[DFT-r2SCAN] GaAlBAs3 (Imm2): enthalpy of formation = -0.22 eV/atom
[DFT-HSE06] beta-MoMgO₄, Mo-site Pb (Pb_Mo) (site 1 of 2), 1 in every 4 substituted (remark: doubtful): calculated maximum gap around the Fermi energy = 2.967 eV; vs measured: MoMgO4 (C2/m): optical gap = 4.97 eV (the energy at which the edge's Urbach tails converge, from 100 to 500 K, by optical absorption, on a single crystal)
[DFT-r2SCAN] Ca2FeMoO6 (P21/c), (010) surface, 8.3 Å film (remark: doubtful: it includes the strain energy of another functional's geometry): surface formation energy = 1.26 J/m²
[SevenNet-l3i5 (machine-learned potential)] ordered NiGe₀.₅Si₀.₅ (P2₁/m, #11): K_0 = 163 GPa
[DFT-HSE06] GaYF₆ (Fm3̄m, #225), (001) slab, 4.1 Å thick film: ionisation energy = 9.72 eV
[PET-OMAD-S (machine-learned potential)] ordered GaAs₀.₂₅Sb₀.₇₅ (Cm, #8), neutral native Sb interstitial (Sbᵢ), 32-atom supercell, elemental reference states: E_f = 2.66 eV
[DFT-PBEsol] In3AlGaSbAs4 (Cm): enthalpy of formation = -0.21 eV/atom
[DFT-r2SCAN] CuPt₃Co₂ (P4/mmm, #123), (110) slab, 7.6 Å thick film: calculated energy band gap = 0.00 eV
[PET-OMat-S (machine-learned potential)] Y₂SbTe (R3̄m, #166): K_0 = 61 GPa
[DFT-PBEsol] double perovskite TaAlSr₂O₆ (Fm3̄m, #225), Ta-site Pb (Pb_Ta), 1 in every 4 substituted: lattice constant a = 7.825 angstrom, mean distance between the dopant and its 6 nearest neighbours = 2.112 angstrom, per-atom volume change ΔV/V_0 = 2.154 %
[r2SCAN+rVV10] ordered In₀.₇₅Al₀.₂₅Sb (P3m1, #156), (112̄0) slab, 11.3 Å thick film: surface formation energy = 0.50 J/m²
[r2SCAN+D3(BJ)] TiHf₂GeO₈ (P2/m, #10), Hf-site La (La_Hf), 1 in every 4 substituted: net spin magnetization integrated over the cell = 1 μ_B, maximum spin magnetic moment on a single atom = 0.846 μ_B
[DFT (LDA)] CdZnSiGeAs4 (I-4): electron band mass = 0.02 m_e
[DFT-HSE06] ZrRuPdGa (I-4m2), (100) surface, 6.3 Å film (remark: doubtful: it includes the strain energy of another functional's geometry): surface formation energy = 2.04 J/m²
[DFT-r2SCAN] Cd₈S₆TeSe (Pm, #6): electron band mass = 0.13 m_e
[HSE03] In₇GeN₆As₂ (Pmm2, #25), large pair separation (remark: doubtful: it includes the strain energy of another functional's geometry): pair association energy (negative favors association) = 0.303 eV
[PET-OMAD-S (machine-learned potential)] HfTaNb (P3m1), (11-20) surface, 11.7 Å film: surface formation energy = 1.96 J/m²
[DFT-HSE06] PtAuAgZn (P4mm), (110) surface, 8.1 Å film: workfunction = 4.66 eV
[DFT-r2SCAN] Al₃Ni₂Mn (P4/mmm, #123), (110) slab, 4.0 Å thick film: workfunction = 4.69 eV
[DFT-HSE06] ZnBaOS (Pca2₁, #29), (100) slab, 9.4 Å thick film: calculated energy band gap = 3.24 eV; vs measured: bulk ZnBaOS (Cmcm): band gap = 3.9 eV (powder, diffuse reflectance)
[r2SCAN-L] ordered Mg₀.₇₅Cd₀.₂₅Se (P4̄3m, #215), Se-site As (As_Se), 1 in every 16 substituted (remark: doubtful: it includes the strain energy of another functional's geometry): substitution energy = 2.89 eV
[PET-OMAD-S (machine-learned potential)] Nb5Te4 (I4/m), Sn substituting for Nb (12-fold site), 1 in 15: substitution energy = 1.22 eV
[DFT-PBEsol] ordered Cs₀.₅Na₂.₅Bi (P3m1, #156): K_0 = 13 GPa
[DFT-PBEsol] Ta2Al3 (Fdd2), (100) surface, 9.1 Å film: surface formation energy = 1.81 J/m²
[DFT-r2SCAN] RhLiF₆ (R3̄, #148), Rh-site Fe (Fe_Rh), 1 in every 4 substituted (remark: doubtful: two programs disagree under PBEsol): substitution energy = -2.16 eV
[rVV10] Sn₂VS₂Se₄ (Cm, #8): enthalpy of formation = -0.44 eV/atom
[r2SCAN+rVV10] CuFe₂Zr₃ (P4/mmm, #123), (110) slab, 8.8 Å thick film: workfunction = 4.08 eV
[HISS] MoW₂Nb₂ (Fmm2, #42), (010) slab, 9.0 Å thick film: workfunction = 4.81 eV
[DFT (LDA)] TeP₂O₆Cl₂ (P3̄, #147): hole conductivity effective mass (directional harmonic mean) = 2.891 m_e
[DFT-r2SCAN] Ni₂YSiP (I4mm, #107): near-Fermi-level density of states (DOS, window half-width ≈ 0.4 eV) = 0.458 states/eV per atom
[HISS] Ni2Ag2In5Bi (P3m1), (11-20) surface, 4.5 Å film (remark: doubtful: it includes the strain energy of another functional's geometry): surface formation energy = 0.55 J/m²
[DFT-HSE06] NbCrGaC (P63mc), (11-20) surface, 7.5 Å film: net magnetization = 0.60 Bohr magnetons per atom